| crystal | symmetry | system | functional | remark | result | observed |
|---|---|---|---|---|---|---|
| CuPt-ordered In$_2$AsSb | - | - | rMS-RPBEl | - | density of states within about 0.2 eV of the Fermi level 0.037 states/eV per atom | - |
| trigonal InCdGaF$_6$ | P312, #149 | - | PBEsol | - | onset of strong absorption (10 per μm) 3.220 eV; reflectance at 589 nm 9.046 %; refractive index at 589 nm 1.860; extinction coefficient at 589 nm 0.000; refractive index at 193 nm 1.567; extinction coefficient at 193 nm 0.871 | - |
| trigonal Ir$_7$Pd$_2$ | P$\bar{3}$1m, #162 | - | PBEsol | without LO-TO splitting | highest zone-center phonon 217 cm-1 | - |
| monoclinic Hf$_2$NbSnS$_8$ | P2/m, #10 | uniaxially strained by -2% along [001] | LDA | - | density of states within about 0.4 eV of the Fermi level 0.276 states/eV per atom | - |
| Cd2CrAl3O8 | R-3m | on the lattice of Zn2CrAl3O8 | HSE06 | - | largest spin moment on one atom 2.865 μB | - |
| tetragonal Cs$_2$NbO$_3$F | I4mm, #107 | at the lattice parameters of Rb$_2$NbO$_3$F | vdW-DF2 | - | hole mass (harmonic mean over directions) 1.783 m_e | - |
| tetragonal V$_8$Ge | I4/mmm, #139 | - | PBEsol | - | density of states within about 0.2 eV of the Fermi level 1.284 states/eV per atom; shear modulus (Hill average) 35.32 GPa; Young's modulus (Hill average) 99.89 GPa; elastic constant C11 218.9 GPa; elastic constant C12 199.3 GPa; elastic constant C13 158.6 GPa | - |
| orthorhombic Co$_3$Ni$_7$ | Amm2, #38 | - | PBEsol | - | calculated band gap 0.00 eV | - |
| Sn2TeSe | P-6m2 | - | r²SCAN | - | formation energy -0.26 eV/atom | - |
| hexagonal Cr$_2$N | - | under uniaxial strain of +3% in the [1$\bar{1}$00] direction, other dimensions fixed | r2SCAN-L | - | density of states within about 0.2 eV of the Fermi level 1.111 states/eV per atom; energy relative to the unstrained cell 11.65 meV/atom; uniaxial stress, positive in tension 13.10 GPa | - |
| rhombohedral MgAl$_2$O$_4$ | R3m, #160 | uniaxially strained by -2.4% along [11$\bar{2}$0] | HSEsol | - | calculated smallest direct gap 6.709 eV; energy relative to the unstrained cell 5.130 meV/atom; uniaxial stress, positive in tension -7.494 GPa | - |
| FePt2Ni | P4/mmm | - | WC | - | calculated band gap 0.00 eV | - |
| monoclinic RbLiO$_6$ | C2/m, #12 | - | PBEsol | - | volume 13.8 Å³/atom | - |
| tetragonal SrMoPO$_2$ | P4/mmm, #123 | pressure: 12 GPa | revTPSS | - | density of states within about 0.2 eV of the Fermi level 0.298 states/eV per atom | - |
| trigonal Al$_3$B$_3$Sb$_4$As$_2$ | P3m1, #156 | - | PET-OMAD-S (machine-learned potential) | - | elastic constant C44 25.23 GPa; Poisson's ratio (Hill average) 0.304; Vickers hardness (empirical estimate) 4.916 GPa; longitudinal speed of sound in a polycrystal 4.876 km/s; transverse speed of sound in a polycrystal 2.588 km/s; elastic Debye temperature 310.3 K | - |
| monoclinic Cd$_2$Sn$_2$PSb$_3$ | C2, #5 | +2.4% biaxial strain in (001), no Poisson relaxation | SOGGA | - | energy relative to the unstrained cell 11.19 meV/atom; mean in-plane stress, positive in tension 2.368 GPa | - |
| tetragonal Au$_3$Ni$_5$ | I$\bar{4}$m2, #119 | - | HSE12s | doubtful: the cell isn't fully relaxed | density of states within about 0.2 eV of the Fermi level 0.294 states/eV per atom; spin polarisation near the Fermi level -13.86 %; largest spin moment on one atom 1.027 μB | - |
| Nd2CuO4 | I4/mmm | - | r²SCAN | - | density of states within about 0.2 eV of the Fermi level 1.238 states/eV per atom; spin polarisation near the Fermi level 93.45 %; largest spin moment on one atom 2.627 μB | ordered moment = 1.3 μB (for Nd, roughly, at 0.4 K, by neutron scattering, on a single crystal) |
| monoclinic C$_{10}$H$_8$N$_2$ | P2$_1$/c, #14 | uniaxially strained by +2% along [001] | rSCAN | doubtful | electron effective mass 6.36 m_e | - |
| tetragonal AgMnAuAsTe$_4$ | I$\bar{4}$, #82 | - | PBEsol | - | formation energy 0.09 eV/atom | - |
| ZrPtS4 | P2/m | +1% uniaxial strain along [001] | TASK | doubtful | hole mass (harmonic mean over directions) 0.964 m_e | - |
| tetragonal BeOsSi | I4mm, #107 | - | PBEsol | - | bulk modulus 257 GPa | - |
| hexagonal TiPd$_7$ | P$\bar{6}$m2, #187 | - | EAM (force field) | - | elastic constant C44 31.40 GPa; Poisson's ratio (Hill average) 0.384; longitudinal speed of sound in a polycrystal 4.575 km/s; transverse speed of sound in a polycrystal 1.983 km/s; elastic Debye temperature 268.7 K | - |
| N | P42/mnm | - | r2SCAN+D3(BJ) | doubtful | hole mass (harmonic mean over directions) 4.597 m_e | - |